We ran PBEsol on Rb2AgInF6 [Fm-3m] (lattice parameters set to Cs2AgInF6 values) and found that its lowest optical phonon at the zone centre (negative if imaginary) is -60.65 cm⁻¹, its mean electronic relative permittivity is 2.519, its long-wavelength refractive index (mean over directions) is 1.587 and its birefringence (extraordinary less ordinary index) is 0.000.
We ran PET-OMat-S+D3(BJ) (machine-learned potential) on anatase TiO2 (+1% [110] uniaxial strain) and found that its lowest optical phonon at the zone centre (negative if imaginary) is 106.8 cm⁻¹.
When InS [C2/m] (lattice parameters set to InSe values) is calculated with PBE+D3(BJ), the lowest optical phonon at the zone centre (negative if imaginary) is 64.90 cm⁻¹.
We ran rigid-ion Morse (force field) on SrSc2TiO6 [R32] and found that its lowest optical phonon at the zone centre (negative if imaginary) is -201.5 cm⁻¹.
We ran PBEsol on CoCuAl [P3m1] and found that its lowest optical phonon at the zone centre (negative if imaginary) is 112.3 cm⁻¹.
When ZrSi5Ge6 [C2] is calculated with PET-OMAD-S (machine-learned potential), the lowest optical phonon at the zone centre (negative if imaginary) is 25.41 cm⁻¹.
We ran PBE on Li3Ag [Fm-3m] and found that its lowest optical phonon at the zone centre (negative if imaginary) is 162.8 cm⁻¹.
We ran PET-OMAD-S (machine-learned potential) on In2AlPSb2 [Cm] and found that its lowest optical phonon at the zone centre (negative if imaginary) is 27.93 cm⁻¹.
We ran PBE+D3(BJ) on WMoS2Te2 [P-6m2] and found that its lowest optical phonon at the zone centre (negative if imaginary) is 35.23 cm⁻¹.
We ran PBEsol on ZnMnO3 [I4/mcm] and found that its lowest optical phonon at the zone centre (negative if imaginary) is -254.0 cm⁻¹.
We ran PBEsol on In2Te5 [I4/m] and found that its lowest optical phonon at the zone centre (negative if imaginary) is 39.27 cm⁻¹.
We ran PET-MAD-S 1.6 (machine-learned potential) on Ti2Si3C5 [R3m] and found that its lowest optical phonon at the zone centre (negative if imaginary) is 103.1 cm⁻¹.
When ZnGeTe2 [R-3m] is calculated with PET-MAD-S 1.6 (machine-learned potential), the lowest optical phonon at the zone centre (negative if imaginary) is -57.98 cm⁻¹.
When rutile GeO2 ((001) in-plane biaxial strain of +2.4%, no out-of-plane cell relaxation) is calculated with PBEsol, the lowest optical phonon at the zone centre (negative if imaginary) is 164.7 cm⁻¹.
Experiment gives Al0.5Ga0.5N (alloy, P63mc) an electronic permittivity of 4.4 (film, in the basal plane, infrared ellipsometry). When GaAlN2 [P3m1] (-0.8% biaxial strain parallel to (11-20)) is calculated with PBE, the lowest optical phonon at the zone centre (negative if imaginary) is 115.5 cm⁻¹, the mean electronic relative permittivity is 5.159 and the long-wavelength refractive index (mean over directions) is 2.271.
When Na3LiS4 [P-3m1] is calculated with SevenNet-l3i5+D3(BJ) (machine-learned potential), the lowest optical phonon at the zone centre (negative if imaginary) is 57.42 cm⁻¹.